First-principles data

Crystal	Symmetry	System	Method	Remark	Result	expt.
CMoN3TaV2	P3m1	+1.2% biaxial strain in the (0001) plane	PBEsol	-	density of states at the Fermi level 0.282 states/eV per atom	-
MgN2Si	P-6m2	-	PBEsol+D3(BJ)	-	density of states at the Fermi level 0.652 states/eV per atom; average vF 1.779 10⁵ m/s	-
MoNbS2Se2	P-6m2	at 6 GPa	PBE+D3(BJ)	-	density of states at the Fermi level 0.537 states/eV per atom	-
CoIr3Sn4	R3	on the lattice of CoNi3Sn4	RPBE	-	density of states at the Fermi level 0.171 states/eV per atom	-
IrMoO4	Cmmm	-	LDA	not the ground state	density of states at the Fermi level 0.526 states/eV per atom; largest local magnetic moment (spin contribution) 0.000 μ_B	-
MoN	P63/mmc	-	optB88-vdW	-	density of states at the Fermi level 0.367 states/eV per atom	-
face-centered cubic Al	-	-	TPSS	-	density of states at the Fermi level 0.414 states/eV per atom; average vF 14.09 10⁵ m/s	-
BrCoS	Pmmn	-	rev-vdW-DF2	-	density of states at the Fermi level 0.277 states/eV per atom	-
CoFe2Ni	P4/mmm	-	PBE	-	density of states at the Fermi level 1.048 states/eV per atom; average vF 3.183 10⁵ m/s; largest local magnetic moment (spin contribution) 2.683 μ_B	-
BSb2Sc	P3m1	-	LDA	-	density of states at the Fermi level 0.811 states/eV per atom; average vF 2.398 10⁵ m/s	-
CrO6Re	P4/mmm	at 10 GPa	PBEsol	-	density of states at the Fermi level 0.283 states/eV per atom	-
Cl4CrCs2	I4/mmm	+2% biaxial strain in the (001) plane, other dimensions held	PBEsol	-	density of states at the Fermi level 0.115 states/eV per atom; spin polarization ratio near the Fermi energy 100 %; largest local magnetic moment (spin contribution) 3.638 μ_B; energy difference ΔE with respect to the unstrained lattice 3.375 meV atom⁻¹; mean in-plane stress σ∥ (positive = tensile) 1.003 GPa	-
Si4WZr	F222	-	PBE	-	density of states at the Fermi level 0.283 states/eV per atom	-
Hg2ISb	P-6m2	at 0.5 GPa	r2SCAN	-	density of states at the Fermi level 0.545 states/eV per atom; average vF 6.082 10⁵ m/s	-
B1 CV	-	-	LDA	-	density of states at the Fermi level 0.531 states/eV per atom; average vF 4.875 10⁵ m/s	-
CPbSiSn	P3m1	-	PBEsol	-	density of states at the Fermi level 0.311 states/eV per atom	-
W	Im-3m	-	revTPSS	-	density of states at the Fermi level 0.410 states/eV per atom	-
BFe	Pnma	-	LAK	-	density of states at the Fermi level 0.465 states/eV per atom; spin polarization ratio near the Fermi energy -48.21 %; largest local magnetic moment (spin contribution) 2.251 μ_B	ordered moment = 1.1 μB (for Fe, 4 K, magnetisation)
Cd3S2Se	P-3m1	-	RPBE	-	density of states at the Fermi level 0.066 states/eV per atom	-
AlB2-type B2Mg	P6/mmm	-	LDA	-	density of states at the Fermi level 0.232 states/eV per atom; average vF 8.451 10⁵ m/s; shear modulus (VRH average) 130.5 GPa; VRH Young's modulus 308.2 GPa; elastic stiffness c11 454.1 GPa; elastic stiffness c12 59.12 GPa	shear modulus = 115.6 GPa (polycrystal, 295 K, resonant ultrasound spectroscopy), Young's modulus = 273.5 GPa (ceramic, resonant ultrasound spectroscopy)
AsPSiZn	R3m	-	PBEsol	-	density of states at the Fermi level 0.284 states/eV per atom; average vF 4.506 10⁵ m/s	-
rock salt NZr	-	+3% uniaxial strain along [001]	PBEsol	-	density of states at the Fermi level 0.338 states/eV per atom; average vF 9.954 10⁵ m/s; energy difference ΔE with respect to the unstrained lattice 15.68 meV atom⁻¹; uniaxial stress (tension positive) 13.87 GPa	-
Cu2SnGeO6	R3	at 4 GPa	r2SCAN	-	density of states at the Fermi level 0.597 states/eV per atom; spin polarization ratio near the Fermi energy -100 %; largest local magnetic moment (spin contribution) 0.711 μ_B	-
VSi	Fm-3m	-	PBEsol	-	density of states at the Fermi level 0.985 states/eV per atom; average vF 3.654 10⁵ m/s; elastic stiffness c11 340.0 GPa; elastic stiffness c12 55.09 GPa; elastic stiffness c44 -5.99 GPa	-
Bi2S3Sb	P-3m1	at 1 GPa	WC	doubtful	density of states at the Fermi level 0.508 states/eV per atom	-
GeSn	I-4m2	+2% uniaxial strain along [110], other dimensions held	LDA	-	density of states at the Fermi level 0.452 states/eV per atom; average vF 12.55 10⁵ m/s; uniaxial stress (tension positive) 2.494 GPa	-
N3Ti2Zr	Immm	-	PBEsol+SOC	-	density of states at the Fermi level 0.421 states/eV per atom	-
NNb	P6_3mc	-	r2SCAN	-	density of states at the Fermi level 0.274 states/eV per atom; average vF 3.196 10⁵ m/s	-
CaZrC4	P-1	+3.6% biaxial strain in the (001) plane	LDA	-	density of states at the Fermi level 0.271 states/eV per atom	-
TaC	P63/mmc	at 10 GPa	r2SCAN	-	density of states at the Fermi level 0.293 states/eV per atom; average vF 6.707 10⁵ m/s	-
BiF6HgK2	Fm-3m	on the lattice of Rb2HgBiF6	WC	-	density of states at the Fermi level 0.321 states/eV per atom	-
LaCo2As2	I4/mmm	-	PBEsol	-	density of states at the Fermi level 0.508 states/eV per atom; spin polarization ratio near the Fermi energy 5.14 %; largest local magnetic moment (spin contribution) 0.786 μ_B	-